DFT results

| formula | space group | case | functional | remark | result | experimental value |
|---|---|---|---|---|---|---|
| cubic CaZrO3 | Pm-3m, #221 | - | HISS | without LO-TO splitting | highest Γ-point phonon frequency 630 cm^-1 | - |
| CoNi2 | I4/mmm | - | HSE06 hybrid DFT | doubtful: it includes the strain energy of another functional's geometry | enthalpy of formation -0.08 eV/atom | - |
| Ga3B4P7 | R3m, #160 | - | r2SCAN meta-GGA | - | mass per unit volume 3.667 g/cm^3; mean NN distance 2.062 Å; cell parameter a 3.480 Å; unit cell dimension c 60.80 Å; mean distance between the phosphorus site and the 4 closest atoms 2.150 Å | - |
| Ba2NF | R-3m, #166 | (0001) biaxial strain, ε = +2.4% | r2SCAN+D4 | doubtful | orientationally averaged electronic relative permittivity ε_r,∞ 4.875; directionally averaged long-wavelength refractive index 2.208 | - |
| Au4Cd2Sn3BiSb2 | I-42m | - | MS1 | - | calculated energy band gap 0.00 eV | - |
| Li-Sr-Ca-Bi compound Li2SrCaBi2 | P-3m1, #164 | - | HSE06 hybrid DFT | - | calculated E_g (direct) 1.157 eV | - |
| HfMo3C2N2 | P3m1, #156 | - | SCAN | - | density of electronic states g(E) within roughly 0.2 eV on either side of the Fermi level 0.344 states/eV per atom | - |
| AgSiP | R3m, #160 | - | DD-r2SCANH | - | calculated E_g (direct) 1.653 eV | - |
| CsSiS3 | P-1, #2 | same cell size and shape as CsSiSe3 | r2SCAN-L | - | calculated energy band gap 2.49 eV | - |
| Zn2Ga2Sn | P-3m1 | - | r2SCAN meta-GGA | - | density of electronic states g(E) within roughly 0.2 eV on either side of the Fermi level 0.419 states/eV per atom; ħω_p (directional average) 9.695 eV; bare in-plane plasma frequency ω_p,ab 8.996 eV; free-carrier plasma energy in the c direction 10.96 eV; ρ_0λ averaged over transport directions 7.299 10⁻¹⁶ Ω m²; ρλ figure of merit for basal-plane transport 8.543 10⁻¹⁶ Ω m² | - |
| Mg2HfTaN4 | P2/m | - | DFT (PBEsol) | - | lowest zone-center optical phonon frequency (negative if imaginary) 112.4 cm^-1 | - |
| Pb2Hg4Se3S3 | P1, #1 | (001) biaxial strain, ε = +2% | DD-r2SCANH | - | calculated E_g (direct) 2.230 eV | - |
| B3PAsSb | P3m1 | +1.6% uniaxial strain along [0001] | r2SCAN meta-GGA | - | cell parameter a 3.436 Å; unit cell dimension c 8.594 Å; mass per unit volume 4.914 g/cm^3; mean NN distance 2.059 Å; distance from antimony to the closest atom in its first coordination shell 2.177 Å; d_max from Sb to its first coordination shell 2.316 Å | - |
| gold tin antimonide AuSn2Sb | R-3m, #166 | (0001) biaxial strain, ε = +3% | PET-OMAD-S (machine-learned potential) | without LO-TO splitting | highest Γ-point phonon frequency 115 cm^-1 | - |
| Ta-Nb-Ti-Mo compound TaNb2Ti2Mo | Cmmm, #65 | - | MACE-MPA-0 (machine-learned potential) | - | enthalpy of formation 0.02 eV/atom | - |
| rubidium lutetium oxide RbLuO2 | P63/mmc, #194 | - | MACE-MPA-0 (machine-learned potential) | - | cell volume per atom 16.5 Å3/atom | RbLuO2 (R-3m): volume = 15.98 Å³/atom (diffraction) |
| Na2ZnSiSe4 | I-42m, #121 | - | HSE06 hybrid DFT | - | calculated energy band gap 3.05 eV | - |
| Ca-Pd-Li-Zn compound Ca4Pd4LiZn | C2/m, #12 | - | DFT (PBEsol) | without LO-TO splitting | highest Γ-point phonon frequency 385 cm^-1 | - |
| zirconium tungsten cobalt silicide ZrWCoSi2 | I-4m2, #119 | (110) biaxial strain, ε = -3% | DFT (PBEsol) | - | cell volume per atom 14.5 Å3/atom | - |
| Hf-Ag-Zn compound HfAgZn2 | F-43m, #216 | - | PET-OMat-S (machine-learned potential) | - | lowest zone-center optical phonon frequency (negative if imaginary) 120.2 cm^-1 | - |
| orthorhombic perovskite MgGeO3 | - | - | r2SCAN+rVV10 | doubtful | hole effective mass (harmonic mean over directions) 1.796 mₑ | - |
| RbPI6 | C2/m | - | DFT (PBEsol) | - | lowest zone-center optical phonon frequency (negative if imaginary) 15.56 cm^-1 | - |
| CrB-type TaB | - | under +3% shear between [100] and [010] | r2SCAN-L | - | density of electronic states g(E) within roughly 0.2 eV on either side of the Fermi level 0.211 states/eV per atom; ⟨v_F⟩ 6.415 10⁵ m/s; ΔE vs. the undeformed cell 7.611 meV/atom; stress in shear 7.237 GPa | - |
| SiC | P42/mnm | - | MS-PBEl | - | cell volume per atom 10.9 Å3/atom | SiC (24-layer polytype, R3m): volume = 10.37 Å³/atom (diffraction) |
| AlZrSiN | P63mc, #186 | same cell size and shape as AlTiSiN | HSE06 hybrid DFT | doubtful: the average over energy may be far from the value at the Fermi level itself, and can even change the other way | density of electronic states g(E) within roughly 0.2 eV on either side of the Fermi level 0.418 states/eV per atom | - |
| LiAsCO | Cmcm, #63 | - | rVV10 | - | mass per unit volume 2.501 g/cm^3; mean NN distance 1.552 Å; cell parameter a 4.412 Å; cell length b 10.67 Å; unit cell dimension c 6.197 Å; mean distance between the lithium site and the 2 closest atoms 2.036 Å | - |
| indium tin bismuth antimonide In4Sn4BiSb3 | P-43m, #215 | - | r2SCAN meta-GGA | doubtful | density of electronic states g(E) within roughly 0.4 eV on either side of the Fermi level 0.480 states/eV per atom | - |
| SnSi2Ge3 | Imm2 | - | r2SCAN meta-GGA | without LO-TO splitting | highest Γ-point phonon frequency 403 cm^-1 | - |
| ZrHf2SSe5 | P3m1, #156 | same cell size and shape as ZrPt2SSe5 | rVV10 | without LO-TO splitting | highest Γ-point phonon frequency 300 cm^-1 | - |
| Ga3AlAs3Sb | R3m, #160 | under +2.4% shear between [0001] and [1-100] | r2SCAN meta-GGA | - | lowest zone-center optical phonon frequency (negative if imaginary) 44.17 cm^-1 | - |
| Au3Zn2 | Immm | - | DFT (PBEsol) | - | mass per unit volume 15.28 g/cm^3; mean NN distance 2.699 Å; cell parameter a 2.992 Å; cell length b 3.561 Å; unit cell dimension c 14.72 Å; mean distance between the zinc site and the 14 closest atoms 2.922 Å | - |
| hafnium germanide HfGe | Fm-3m, #225 | - | r2SCAN meta-GGA | - | electronic mean free path ℓ at 300 K 13.37 nm | - |